Calculated properties

At the HSE06 hybrid DFT level, Fe2AlB2 (Cmmm) (+3.6% uniaxial strain along [100]) shows a net magnetic moment of 0.6 μB per atom. When unstrained Fe2AlB2 (Cmmm) is measured, the saturation moment per atom is 0.48 μB (2 K, saturation magnetisation).
According to rev-vdW-DF2+U+SOC, Cr2CaS4 (No. 10) (spins parallel) has a net magnetic moment of 0.9 μB per atom.
At the DFT-LDA level, V2HfSe6 (No. 12) (on the lattice of HfPt2Se6) shows a net magnetic moment of 0.2 μB per atom.
According to PBEsol+SOC, NdBiSbO4I (I4/mmm) has a net magnetic moment of 0.4 μB per atom.
According to r2SCAN meta-GGA, Sn2CuNi8Co (No. 156) has a net magnetic moment of 0.3 μB per atom.
At the HSE12s level, FeAc2NaSe6 (No. 225) shows a net magnetic moment of 0.4 μB per atom.
According to DFT-LDA, ZrFe6Ge4 (No. 166) (spins 120° order) has a net magnetic moment of 0.0 μB per atom.
At the HSE06 hybrid DFT level, BiFe2SbO8 (No. 71) shows a net magnetic moment of 0.0 μB per atom.
At the r2SCAN+rVV10 level, orthorhombic CuSrO2 (-2% uniaxial strain along [010]) shows a net magnetic moment of 0.2 μB per atom.
According to HSE06 hybrid DFT, AlNd2NO3 (No. 107) has a net magnetic moment of 0.9 μB per atom.
According to DFT (PBEsol), AlCo3 (No. 123) has a net magnetic moment of 1.0 μB per atom.
According to r2SCAN meta-GGA, V3Co4Si (Pmmm) has a net magnetic moment of 0.9 μB per atom.
At the DFT-LDA level, Al4Ni2CoTa (No. 123) shows a net magnetic moment of 0.1 μB per atom.
At the DFT (PBEsol) level, BaGdS2 (R-3m) (-3.6% biaxial strain in the (0001) plane, other dimensions held) shows a net magnetic moment of 1.7 μB per atom.
According to HSE03, SnPtMn (No. 216) (on the lattice of UPtSn) has a net magnetic moment of 1.5 μB per atom. When unstrained SnPtMn (C1b, F-43m) is measured, the saturation moment per atom is 1.17 μB.
At the DFT-LDA level, AgCo2 (No. 139) shows a net magnetic moment of 1.1 μB per atom.
According to DFT-LDA, C12H11Cl3CoN6 (No. 2) (at 1 GPa) has a net magnetic moment of 0.1 μB per atom.
According to WC, L21 AlCo2Ti (+1% uniaxial strain along [001]) has a net magnetic moment of 0.2 μB per atom. In experiments on unstrained AlCo2Ti (L2_1 Heusler, Fm-3m), the saturation moment per atom is 0.185 μB.
According to BEEF-vdW, Cd3Pt4Mn (No. 47) has a net magnetic moment of 0.6 μB per atom.
At the SCAN+rVV10 level, PbNiTi (No. 216) (on the lattice of TiPtPb) shows a net magnetic moment of 0.0 μB per atom.
According to BLYP, CrAl4 (I4/m) has a net magnetic moment of 0.1 μB per atom.
At the DFT (PBEsol) level, CrPSiO (No. 26) (spins up-up-down-down) shows a net magnetic moment of 0.0 μB per atom.
According to r2SCAN meta-GGA, Fe2Si (No. 164) (+1.6% uniaxial strain along [0001], other dimensions held) (remark: doubtful) has a net magnetic moment of 0.7 μB per atom.
According to rVV10, VReS2Se2 (No. 187) has a net magnetic moment of 0.0 μB per atom.